{"compound": "Ta4Rh", "space_group": "I4/m", "method": "r2SCAN", "formation energy [eV per atom]": -0.25}
{"compound": "ThIn", "space_group": "Pbcm", "lab value": "volume 29.22 Å³/atom (diffraction)", "method": "r2SCAN", "volume [Å³ per atom]": 29.5}
{"compound": "Hf3Ir2Ga3", "space_group": "P-62m", "method": "r2SCAN", "mean Bader basin volume (Hf) [Å³]": 13.3, "mean Bader basin volume (Ir) [Å³]": 22.7, "mean Bader basin volume (Ga) [Å³]": 19.2}
{"compound": "Gd2HfO5", "space_group": "C2/c", "method": "r2SCAN shifted to the HSE06 gap", "onset of direct absorption at 1 per μm [eV]": 6.12, "calculated onset above band gap [eV]": 0.20, "onset of direct absorption at 10 per μm [eV]": 6.30, "direct absorption at 589 nm [per μm]": 0.00, "efficiency of an ideal solar cell 0.5 μm thick by direct absorption [%]": 0.0}
{"compound": "La2AsBr2", "space_group": "P-3m1", "method": "r2SCAN+rVV10", "interband ε2 (3 eV)": 5.3, "interband ε2 (5 eV)": 3.0}
{"compound": "La6GeAs2Te3", "space_group": "C2/m", "method": "r2SCAN+rVV10", "formation energy [eV per atom]": -1.78}
{"compound": "TlMnNpS4", "space_group": "P21/m", "method": "r2SCAN", "electrons per atom (filled shells, Np 5f)": 4.0, "band centre from the Fermi level (filled shells, Np 5f) [eV]": -0.98, "electrons per atom (filled shells, S 3p)": 4.5, "band centre from the Fermi level (filled shells, S 3p) [eV]": -2.87}
{"compound": "double perovskite Sr2YbRuO6", "method": "r2SCAN", "gap slope with pressure [meV/GPa]": 10.3, "calculated gap slope with log volume [eV]": -1.59, "calculated least direct gap slope with log volume [eV]": -1.49, "log moment slope with log volume": 0.08, "hydrostatic bulk modulus [GPa]": 154}
{"compound": "NaBa2PuO6", "space_group": "Fm-3m", "method": "r2SCAN", "energy above hull [meV/atom]": 12, "cohesive energy [eV/atom]": 5.33, "density [g/cm³]": 6.84, "formation energy with spin-orbit coupling [eV/atom]": -2.855}
{"compound": "MoNi", "space_group": "P21/m", "method": "r2SCAN", "shear modulus [GPa]": 90.5, "Young's modulus [GPa]": 243, "Poisson ratio": 0.34, "density [g/cm³]": 9.97, "hydrostatic bulk modulus [GPa]": 258, "universal anisotropy index": 1.8}
{"compound": "Cs4SnGe3Cl12", "space_group": "Im-3m", "method": "HSE06", "calculated band gap with spin-orbit coupling [eV]": 0.99}
{"compound": "Cu8Zn3Si", "space_group": "P1", "method": "r2SCAN", "resistivity times mean free path along worst axis [×10⁻¹⁶ Ω m²]": 11.2}
{"compound": "K2CeUO6", "space_group": "Fm-3m", "method": "r2SCAN", "electron density of states mass [m_e]": 34, "effective density of conduction states at 300 K [per cm³]": 5e+21, "distance to the next conduction band [eV]": 0.10, "hole mass [m_e]": 1.1, "hole density of states mass [m_e]": 3.4, "effective density of valence states at 300 K [per cm³]": 1.6e+20}
{"compound": "Y2FeO5", "space_group": "Pnma", "method": "r2SCAN+U", "bulk modulus [GPa]": 149}
{"compound": "Ga2MoO6", "space_group": "P42/mnm", "method": "r2SCAN", "hole mass (in the ab plane) [m_e]": 1.6, "hole mass (along c) [m_e]": 2.3}
{"compound": "Zr8RhPd3", "space_group": "P4/mmm", "method": "r2SCAN", "width of hyperbolic range [eV]": 0.00, "mean interband ε2 from 800 to 2500 nm": 37}